Computed values

LiSbF6 (space group Fm-3m, No. 225)
functional: r2SCAN+D3(BJ)-ATM
V/N: 14.7 Å³/atom

Na2Be2AsP (space group C2/m, No. 12)
functional: r²SCAN
crystal density: 2.633 g/cm³
avg. NN distance rNN: 2.446 Å
unit cell dimension a: 18.79 Å
unit cell dimension b: 3.745 Å
c lattice constant: 6.488 Å
angle between the a and c axes of the conventional cell: 110.2 deg

BaSr3AsSbBr2 (space group Pm, No. 6)
functional: HSE06
ΔH_mix relative to Sr4AsSbBr2 (P2/m) and Ba4AsSbBr2 (P2/m): 0.093 meV per atom

VGeAs (space group I4mm, No. 107), lattice fixed to that of NbGeAs
functional: r²SCAN
avg. NN distance rNN: 2.649 Å
average nearest-neighbor distance at the 10-coordinate V site: 2.783 Å

Li4SrAs2 (space group R-3m)
functional: PBEsol
electron effective mass m*: 0.38 mₑ

NbCoSi (space group F-43m, No. 216)
functional: r²SCAN
E_form: -0.64 eV/atom

NaCl-type CdS, uniaxial strain ∥ [111]: +1%
functional: PBEsol+D3
V/N: 19.5 Å³/atom
experimental value: unstrained CdS (F-43m): volume = 24.81 Å³/atom (diffraction)

MgS (space group C2/m, No. 12)
functional: rVV10
maximum phonon frequency at Γ (simulation cell): 362.3 cm-1